Calculations on orthorhombic ordered Sc0.5In0.25Al0.25N (Cmmm) with PET-OMat-S (machine-learned potential) yield a bulk modulus of 193 GPa.
Calculations on 3R-AlCuO2 (pressurized to 2 GPa) with DFT-PBEsol yield a bulk modulus of 190 GPa. As measured, AlCuO2 (R-3m) has a bulk modulus of 200 GPa (high-pressure X-ray diffraction).
With DFT-PBEsol, we obtain for cubic Nb3V (Fm-3m) a bulk modulus of 183 GPa.
With PET-MAD-S 1.6 (machine-learned potential), we obtain for trigonal AuCu2In (P-3m1) a bulk modulus of 104 GPa.